Simulation summary

Pd4Ag3Te [I4/mmm], neutral Te vacancy, 32-atom cell; BEEF-vdW; average DOS within approximately ±0.4 eV of the Fermi level 0.374 states/eV per atom
monoclinic strontium iridium gallium oxide Sr2IrGaO6 [C2/m], neutral O interstitial, 30-atom cell; DFT (r2SCAN); spin polarization ratio near the Fermi energy -72.66 %
tetragonal Sc4IrZn3 intermetallic [P4/mmm], neutral vacant Ir site, 32-atom cell, from the pure elements; rev-vdW-DF2 (remark: doubtful: it includes the strain energy of another functional's geometry); defect formation enthalpy ΔHf 2.96 eV
tetragonal ordered GaP0.25As0.75 [P-4m2]; DFT-PBEsol; theoretical maximum gap around the Fermi energy 0.729 eV; theoretical energy gap between occupied and unoccupied states 0.729 eV [lab value: GaP0.25As0.75 (alloy, F-43m): band gap 1.72 eV (film, photoluminescence)]
C40 CrSi2, Ir replacing Cr, 1 in 9; DFT (r2SCAN); a 4.382 Å; unit-cell parameter c 6.382 Å; average distance from the dopant site to its 10 nearest neighbors 2.555 Å; ΔV_atom/V_atom 2.096 %
orthorhombic LiCeSn2 intermetallic [Cmcm]; PET-OMat-S (machine-learned potential); V/N 24.7 Å³ per atom [lab value: volume 22.71 Å³/atom (diffraction)]
orthorhombic LaCu10In intermetallic [Pmmm], neutral vacant Cu site (site 5 of 5), 24-atom cell, from the pure elements; optPBE-vdW (remark: doubtful: it includes the strain energy of another functional's geometry); defect formation enthalpy ΔHf 0.74 eV
trigonal Ga6P2AsSb3 [P3m1], Si replacing Sb (site 2 of 3), 1 in 9; DFT (r2SCAN); a 4.083 Å; unit-cell parameter c 20.27 Å; average distance from the dopant site to its 4 nearest neighbors 2.367 Å; ΔV_atom/V_atom -2.147 %